| Compound | Symmetry | Case | Theory | Volume [Å³ per atom] | measured |
|---|---|---|---|---|---|
| bismuth(III) telluride | R-3m, No. 166 | - | PET-MAD-S 1.6+D3(BJ) (machine-learned potential) | 35 | volume = 33.87 Å³/atom (diffraction) |
| Ga$_{6}$As$_{2}$PSb$_{3}$ | P31m, No. 157 | - | r²SCAN | 25 | - |
| Ti$_{4}$CN$_{3}$ | Cmmm, No. 65 | +0.5% isotropic strain within the (100) plane | PBE | 10 | - |
| In$_{3}$P$_{2}$As | I-4m2, No. 119 | - | PBE | 27 | - |
| CuCdS2 | P-4m2 | at 6 GPa | PBE | 20 | - |
| Sr2ZnMoO6 | I4/m | - | PET-OMAD-S (machine-learned potential) | 12 | volume = 12.46 Å³/atom (diffraction) |
| Zr$_{2}$SrPbO$_{6}$ | Cmmm, No. 65 | - | SevenNet-0+D3(BJ) (machine-learned potential) | 14 | - |
| Co3Cu3Al2 | Fmmm | - | PBEsol | 11 | - |